{"compound": "ordered W₀.₅Mo₀.₅Si₂", "space_group": "Cmme", "system": "-2% biaxial strain in the (010) plane", "method": "rVV10", "average DOS within approximately ±0.4 eV of the Fermi level [states/eV per atom]": 0.131}
{"compound": "rhombohedral KNbO3", "space_group": "R3m", "system": "+2% uniaxial strain along [0001], other dimensions held", "method": "LDA", "strain energy [meV/atom]": 3.774, "uniaxial stress (tension positive) [GPa]": 4.778}
{"compound": "LuFe₆Ge₃Si₃", "space_group": "P6̄m2", "system": "+2.4% uniaxial strain along [0001]", "method": "LDA (VWN)", "net magnetic moment μ [Bohr magnetons per atom]": 0.5}
{"compound": "ordered CdS₀.₅Se₀.₅", "space_group": "P4̄m2", "method": "PET-OMat-S (machine-learned potential)", "ΔHf [eV atom⁻¹]": -0.6}
{"compound": "rock-salt SiC", "space_group": "Fm-3m", "method": "PET-OMat-S (machine-learned potential)", "atomic volume [Å3/atom]": 8, "experiment": "SiC (27-layer polytype, R3m): volume = 10.34 Å³/atom (diffraction)"}
{"compound": "Ge₂N₂O", "space_group": "Cmc2₁", "system": "+1% biaxial strain in the (100) plane", "method": "PET-MAD-S 1.6 (machine-learned potential)", "strain energy [meV/atom]": 1.545, "half-trace of the in-plane stress tensor (compression negative) [GPa]": 1.841}
{"compound": "ordered Ge₀.₅Sn₀.₅I₂", "system": "nanosheet, -1.5% biaxial strain in its plane", "method": "HSE06+D3(BJ)", "electron affinity [eV]": 3.6}
{"compound": "CoSbS", "space_group": "P2₁3", "system": "-2.4% biaxial strain in the (001) plane", "method": "PW91", "calculated band-gap energy [eV]": 0.5, "experiment": "unstrained CoSbS (Pbca): band gap = 0.62 eV (single crystal, 10 K, absorption edge in optical conductivity)"}
{"compound": "ordered Ga₀.₅Al₀.₅As₀.₅Sb₀.₅", "space_group": "Pmm2", "method": "HSE06", "calculated band-gap energy [eV]": 0.9}
{"compound": "ordered Mg₀.₅Zn₀.₅Al₂O₄", "space_group": "Cm", "system": "-0.75% biaxial strain in the (001) plane", "method": "r2SCAN", "conduction-band effective mass [m0]": 0.38}
{"compound": "ordered SrHf₀.₅Zr₀.₅O₃", "space_group": "C2/m", "method": "PBEsol", "atomic volume [Å3/atom]": 14}
{"compound": "CuPt-type In₀.₅Ga₀.₅As", "system": "-0.5% biaxial strain in the (0001) plane", "method": "PBE", "out-of-plane strain ε⊥ for the (0001) orientation [%]": 0.249}